MS2 run on Ge-I (001), hydrogen-terminated film, 5.7 Å thick finished: IP = 5.33 eV
SCAN run on monoclinic ZrO2 finished: calculated VBM–CBM gap = 4.13 eV [experiment: band gap = 5.3 eV]
PBEsol run on RuCoNiGe6 (110) (space group Imm2, #44), thickness t = 6.6 Å finished: electron work function = 4.73 eV
PBEsol run on Ta2O5 (010) (space group Cmmm, #65), thickness t = 13.0 Å finished: electron affinity = 4.71 eV [experiment: Ta2O5 (phase not stated): electron affinity = 3.3 eV]
LDA run on SiGe5N8 (space group I-4, #82), substitutional Ga on the Ge site (Ga_{Ge}) (site 2 of 2), doped with 10% gallium finished: total magnetic moment per cell = 1 μB, maximum local spin moment = 0.083 μB
PBEsol run on antiperovskite La3InN (space group Pm-3m, #221) finished: crystal density = 6.976 g/cc, mean NN distance = 2.742 Å, unit-cell parameter a = 5.064 Å, mean La–neighbor distance (2 nearest neighbors) = 2.532 Å [experiment: density = 6.821 g/cm³ (cubic, calculated from X-ray lattice parameter), a = 5.129 Å (powder X-ray diffraction)]
PBEsol run on BaSrZn2O2S2 (010) (space group Amm2, #38), thickness t = 5.8 Å finished: IP = 4.81 eV
PET-MAD-S 1.6 (machine-learned potential) run on Ga7AlSb3As5 (space group Pm) finished: G_Hill = 36.65 GPa, VRH Young's modulus = 90.99 GPa, maximum zone-centre phonon frequency ω_max of the modelled cell = 337.4 1/cm
PBEsol run on wurtzite ZnS (space group P63mc), (10-10) surface, 9.8 Å film finished: IP = 5.96 eV [experiment: ZnS (phase not stated): ionisation energy = 7.5 eV]
PBEsol run on CaF2 (space group I4/mmm), O substituting for F, under -2% of biaxial strain in the (001) plane, 25% O finished: unit-cell parameter a = 3.760 Å, lattice parameter c = 5.669 Å, ⟨d⟩ from the doped site to its 4 NNs = 2.384 Å, relative change in volume per atom = 3.209 %
PBEsol run on BaSr2Ti3O9 (space group P-3m1, #164), neutral missing Ti atom (V_{Ti}) (site 1 of 2), 30-atom host supercell finished: calculated largest eigenvalue gap in the neighborhood of the Fermi level = 1.710 eV, calculated energy separation between the highest filled and lowest empty states = 0.000 eV
AM05 run on AlGaS2Te (space group Imm2, #44), substitutional Bi on the Te site (Bi_{Te}) (next to 2 Ga), on 1 of 6 sublattice sites finished: total magnetic moment per cell = 0.999 μB, maximum local spin moment = 0.529 μB
PBEsol run on TiMoN2 (space group P-3m1, #164) finished: compression modulus = 335 GPa
PBE run on La3ScCo4Te4 (space group P-43m) finished: harmonic mean of the directional hole effective masses = 1.663 mₑ
PBEsol run on GaAl2PAs2 (space group P3m1, #156), neutral Al-on-As antisite defect (Al_{As}) (next to 1 Al and 3 Ga), relative to the pure elements, supercell of 24 atoms (remark: doubtful) finished: formation energy E_f = 2.50 eV
revPBE run on PtPdGeSi (space group Pmc2_1, #26) finished: DOS within ~0.2 eV of E_F = 0.251 states/eV per atom